Compound	Symmetry	System	Method	Remark	Result	expt.
Sn2GeSi	R3m	(11-20) surface, 4.3 Å film, hydrogen-capped	HSE06 hybrid DFT	-	calculated bandgap 2.48 eV	-
ferroelectric LiTaO3	R3c	(11-20) surface, 10.3 Å film	DFT-LDA	-	VBM depth below vacuum 7.10 eV	-
beta-silicon nitride	-	(0001) slab, 7.3 Å film	PBEsol+D3	doubtful: it includes the strain energy of another functional's geometry	surface energy 3.23 J/m2	Si3N4 (phase not stated): mean surface energy = 1.8 J/m² (clean powder)
rhombohedral ScInF6	R-3	-	r2SCAN meta-GGA	-	atomic volume 15.3 Å^3/atom	-
rhombohedral ordered Sn0.25Si0.75	R3m	substitutional Ge on the Si site (next to 3 Si and 1 Sn), 1 in 21	PET-OMat-S (machine-learned potential)	-	substitution energy E_sub -0.14 eV	-
monoclinic InGa2Al2PAs4	Cm	-	PBEsol+D3(BJ)	-	m_e* 0.05 mₑ	-
DyNiSb	F-43m	-	DFT (PBEsol)	-	atomic volume 20.5 Å^3/atom	volume = 20.92 Å³/atom (diffraction)
orthorhombic Zn3CdTe2Se2	Cmm2	-	DFT-LDA	doubtful: it includes the strain energy of another functional's geometry	formation energy per atom -0.45 eV per atom	-
Al4PAs2Sb	-	(11-20) film, about 8 Å thick (on the ordered crystal's own axes)	r2SCAN+D4	-	VBM depth below vacuum 5.41 eV	-
Sb4SSe2Te3	Cm	-	r2SCAN+D3(BJ)	-	lattice parameter a 20.06 Å; unit-cell parameter b 4.132 Å; lattice parameter c 7.159 Å; ρ 5.975 g/cc; nearest-neighbor distance averaged over all atoms 2.882 Å; β (conventional cell) 97.06 °	-
Sb2Se3	Pnma	sheet, 2 layers	HSE06@PBE	-	VBM depth below vacuum 5.25 eV	Sb2Se3 (orthorhombic, Pbnm setting, Pnma): ionisation energy = 5.13 eV ((100) face, XPS valence band edge and secondary electron cut-off)
BiSbSeTe2	R3m	sheet, 1 layer	HSE06@PBE	doubtful	VBM depth below vacuum 5.25 eV	-